{"formula": "MoNiB2", "sg": "Amm2, no. 38", "xc": "r2SCAN", "volume [A^3/atom]": 9.2}
{"formula": "HfCuSi2", "sg": "P4/nmm", "xc": "r2SCAN", "volume [A^3/atom]": 15.1}
{"formula": "ordered GeTe0.5S0.5", "sg": "Cm, no. 8", "xc": "rev-vdW-DF2", "volume [A^3/atom]": 24.2}
{"formula": "V14RuAs", "sg": "Pm-3m, no. 221", "xc": "r2SCAN", "volume [A^3/atom]": 13.2}
{"formula": "ZrSnTe", "sg": "P4/nmm, no. 129", "xc": "r2SCAN", "volume [A^3/atom]": 24.6}
{"formula": "IrSn", "sg": "P-62m, no. 189", "xc": "r2SCAN", "volume [A^3/atom]": 19.9, "experimental value": "IrSn (P63/mmc): volume 19.05 Å³/atom (diffraction)"}
{"formula": "ErSI", "sg": "Pmmn", "xc": "r²SCAN+rVV10", "volume [A^3/atom]": 33.0}
{"formula": "Rb2(N3)Br", "sg": "I4/mmm", "xc": "r2SCAN", "volume [A^3/atom]": 24.6}
{"formula": "LuCl3", "sg": "R-3, no. 148", "xc": "HSE06+D3", "volume [A^3/atom]": 27.9}
{"formula": "Li2HgCl4", "sg": "I-42m", "xc": "PBEsol", "volume [A^3/atom]": 24.5}
{"formula": "rock-salt HgTe", "sg": "Fm-3m, no. 225", "xc": "r²SCAN+rVV10", "volume [A^3/atom]": 27.6, "experimental value": "HgTe (F-43m): volume 34.01 Å³/atom (diffraction)"}
{"formula": "SrSnN2", "sg": "I-42d, no. 122", "xc": "r²SCAN+rVV10", "volume [A^3/atom]": 16.7}
{"formula": "AgAuH2S2", "sg": "Cmme, no. 67", "xc": "r²SCAN+D4", "volume [A^3/atom]": 18.7}
{"formula": "Li2CaSnS4", "sg": "I-42m", "xc": "PBEsol", "volume [A^3/atom]": 20.6}
{"formula": "TcSi", "sg": "Pm-3m", "xc": "PBEsol", "volume [A^3/atom]": 12.7}
{"formula": "RePCl", "sg": "P21/c, no. 14", "xc": "r2SCAN", "volume [A^3/atom]": 18.8}
{"formula": "YCo3B2", "sg": "P6/mmm, no. 191", "case": "spin-unpolarized", "xc": "r2SCAN", "volume [A^3/atom]": 10.7, "experimental value": "YCo3B2 (P6/mmm): volume 11.01 Å³/atom (diffraction)"}
{"formula": "Tl4(OH)Cl3", "sg": "R3m, no. 160", "xc": "vdW-DF-cx", "volume [A^3/atom]": 27.8}
{"formula": "Cs2GeO3", "sg": "C2/m, no. 12", "xc": "r²SCAN+rVV10", "volume [A^3/atom]": 23.8, "experimental value": "Cs2GeO3 (P21/c): volume 22.51 Å³/atom (diffraction)"}
{"formula": "Pt2CuAl4", "sg": "R-3m, no. 166", "xc": "r2SCAN", "volume [A^3/atom]": 15.1}
{"formula": "CaLu2Po4", "sg": "Cmmm, no. 65", "xc": "r²SCAN+rVV10", "volume [A^3/atom]": 33.9}
{"formula": "RbSO2F", "sg": "Cm, no. 8", "xc": "r2SCAN", "volume [A^3/atom]": 17.9, "experimental value": "RbSO2F (P21/m): volume 19.46 Å³/atom (diffraction)"}
{"formula": "Pt2Pb", "sg": "Fd-3m, no. 227", "xc": "r²SCAN+rVV10", "volume [A^3/atom]": 18.8}
{"formula": "CaPt2ZnH", "sg": "P4/mmm, no. 123", "xc": "r2SCAN", "volume [A^3/atom]": 14.4}
{"formula": "Li2SiN2", "sg": "P42/nmc, no. 137", "xc": "r²SCAN+rVV10", "volume [A^3/atom]": 8.3}
{"formula": "Rb2PdSe2", "sg": "Immm, no. 71", "xc": "r²SCAN+rVV10", "volume [A^3/atom]": 28.8}
{"formula": "Sr3Sn2GeTe6", "sg": "Pm, no. 6", "xc": "r²SCAN+rVV10", "volume [A^3/atom]": 35.0}
{"formula": "SrPtGa3", "sg": "Cmcm, no. 63", "xc": "r2SCAN", "volume [A^3/atom]": 20.1}
{"formula": "TlHf2N3", "sg": "R-3m", "xc": "r²SCAN+rVV10", "volume [A^3/atom]": 14.7}
{"formula": "YPt2Si2", "sg": "P4/nmm, no. 129", "xc": "r2SCAN", "volume [A^3/atom]": 17.1}
{"formula": "Se2Cl2", "sg": "Aea2, no. 41", "xc": "r²SCAN+D4", "volume [A^3/atom]": 34.1, "experimental value": "Se2Cl2 (P21/c): volume 29.72 Å³/atom (diffraction)"}
{"formula": "LaB2C4", "sg": "Cmcm, no. 63", "xc": "r2SCAN", "volume [A^3/atom]": 12.2}